Calculations on rhombohedral Zr₃Ge₃N₈ (space group R3) (+2% biaxial strain in the (0001) plane) with r²SCAN yield a volume of 13.2 Å³/atom. Calculations on monoclinic In₂Ga₃AlAs₆ (space group Cm) with PET-OMat-S (machine-learned potential) yield a volume of 25.6 Å³/atom. With GGA-PBEsol, we obtain for rhombohedral V₂CSi (space group R3̄m) (+1.5% biaxial strain in the (0001) plane) a volume of 11.5 Å³/atom. With SevenNet-l3i5 (machine-learned potential), we obtain for Hf3Zr2N5 (space group C2/m) (+3% biaxial strain in the (001) plane) a volume of 12.3 Å³/atom. With GGA-PBEsol, we obtain for LiBaBi (space group P-6m2) a volume of 32.6 Å³/atom. Calculations on hexagonal ZrCuPb (space group P6₃/mmc) (-1.2% biaxial strain in the (0001) plane) with PET-OMAD-S (machine-learned potential) yield a volume of 18.8 Å³/atom. Calculations on GaB5N4P2 (space group Amm2) (at 1.5 GPa) with GFN1-xTB (tight binding) yield a volume of 11.3 Å³/atom. Calculations on tetragonal Sc₂InN₃ (space group P4/mmm) with r²SCAN yield a volume of 11.8 Å³/atom. With PBE+D3(BJ), we obtain for trigonal NaLiNbSe₂ (space group P3m1) a volume of 20.8 Å³/atom. With PET-OMat-S (machine-learned potential), we obtain for monoclinic Zn₄Te₂SSe (space group C2) (Amm2 order) a volume of 25.6 Å³/atom. With SCAN, we obtain for hexagonal TaGe (space group P6₃/mmc) a volume of 21.3 Å³/atom. Calculations on rhombohedral Ca₂NI (space group R3̄m) with PBEsol+D3(BJ) yield a volume of 21.2 Å³/atom. With GGA-PBE, we obtain for AuAg9InSn (space group P4mm) (-2% uniaxial strain along [001]) a volume of 18.9 Å³/atom. With PET-OMat-S (machine-learned potential), we obtain for tetragonal SrSc₂Si₂ (space group P4mm) a volume of 31.8 Å³/atom. Calculations on rhombohedral calcium carbodiimide (CaCN₂) (space group R3̄m) (+1.2% uniaxial strain along [11-20]) with SCAN yield a volume of 14.4 Å³/atom. In the lab, unstrained CaCN2 (R-3m) shows a volume of 14.54 Å³/atom (diffraction). With PET-OMAD-S+D3(BJ) (machine-learned potential), we obtain for monoclinic ordered SnS₁.₇₅Se₀.₂₅ (space group Pm) a volume of 21.4 Å³/atom. With GGA-PBEsol, we obtain for trigonal NbMoN₂ (space group P3̄m1) (+2% biaxial strain in the (10-10) plane) a volume of 10.4 Å³/atom. With GGA-PBEsol, we obtain for hexagonal hafnium(IV) carbide (HfC) (space group P6₃mc) a volume of 15.5 Å³/atom. With PET-MAD-S 1.6 (machine-learned potential), we obtain for orthorhombic AuCuSn₂ (space group Imm2) (+1.5% biaxial strain in the (100) plane) a volume of 21.1 Å³/atom. Calculations on tetragonal tungsten digermanide (WGe₂) (space group I4/mmm) with RPBE yield a volume of 15.7 Å³/atom. Calculations on GaAl2As3 (space group P3m1) (-1.2% biaxial strain in the (0001) plane) with GGA-PBEsol yield a volume of 22.6 Å³/atom. With PET-OMAD-S (machine-learned potential), we obtain for orthorhombic TiNiSi (+1% biaxial strain in the (001) plane) a volume of 13.0 Å³/atom. When unstrained TiNiSi (Pnma) is measured, the volume is 13.19 Å³/atom (diffraction). Calculations on rhombohedral AgCuCl₂ (space group R3m) (at 3 GPa) with GFN1-xTB (tight binding) yield a volume of 22.4 Å³/atom. Calculations on TeMoN3F3 (space group Cm) with rev-vdW-DF2 yield a volume of 22.1 Å³/atom. With CHGNet 0.3.0 (machine-learned potential), we obtain for monoclinic Pb₇S₆Se (space group C2/m) a volume of 27.6 Å³/atom. With GGA-PBE, we obtain for In2GaAl3P2N4 (space group P1) (+3.6% biaxial strain in the (001) plane) a volume of 15.9 Å³/atom. Calculations on monoclinic PtLiAu₂ (space group P2/m) with MACE-MPA-0 (machine-learned potential) yield a volume of 16.5 Å³/atom. With LAK, we obtain for wurtzite BAs (space group P63mc) a volume of 14.1 Å³/atom. In the lab, BAs (F-43m) shows a volume of 13.63 Å³/atom (diffraction). Calculations on tetragonal Na₃Mn₂F₇ (space group I4/mmm) with PBE+U yield a volume of 14.9 Å³/atom. With GGA-PBE, we obtain for Li2Co3VO8 (space group R-3m) a volume of 9.4 Å³/atom. With GGA-PBE, we obtain for orthorhombic ordered Hf₁.₅Zr₀.₅N (space group Imma) a volume of 15.7 Å³/atom. Calculations on Al3AsBi2 (space group P3m1) with PBEsol+D3(BJ) yield a volume of 27.8 Å³/atom.